When MnIr2 (space group C2/m) is calculated with MACE-MPA-0 (machine-learned potential) (remark: not the ground state), the bulk modulus is 182 GPa.

When LiBa2AuAs2 (space group P-6m2) is calculated with N12, the bulk modulus is 45 GPa.

When Al2Mo5Ti (space group P-4m2) is calculated with DFT (PBEsol), the bulk modulus is 219 GPa.

When Sr4SbPBr2 (space group P21/m) is calculated with PET-OMat-S (machine-learned potential), the bulk modulus is 22 GPa.

When CaTiIrAl (space group F-43m) is calculated with B1WC, the bulk modulus is 139 GPa.

When RuPtAl2 (space group Fmm2) is calculated with PET-MAD-S 1.6 (machine-learned potential), the bulk modulus is 193 GPa.

When Si3P4 (space group P-43m) (at the lattice parameters of Si3As4) is calculated with DFT (PBEsol), the bulk modulus is 41 GPa.

We ran DFT (PBEsol) on AlTi4C2O (space group P-6m2) (at the lattice parameters of Ti4GaC2O) and found that its bulk modulus is 192 GPa.

We ran SevenNet-l3i5 (machine-learned potential) on Al4SiC4 (space group P63mc) and found that its bulk modulus is 166 GPa. Experiment gives it a bulk modulus of 182 GPa (powder, 295 K, energy-dispersive synchrotron X-ray diffraction to 6 GPa).

When CuAg2S2 (space group P21/c) is calculated with PET-OMAD-S (machine-learned potential), the bulk modulus is 75 GPa.

We ran MACE-MPA-0 (machine-learned potential) on Mg5Zr3 (space group I4/mmm) and found that its bulk modulus is 65 GPa.

When Mo4Mn5CrCo2 (space group C2/m) is calculated with r2SCAN meta-GGA, the bulk modulus is 298 GPa.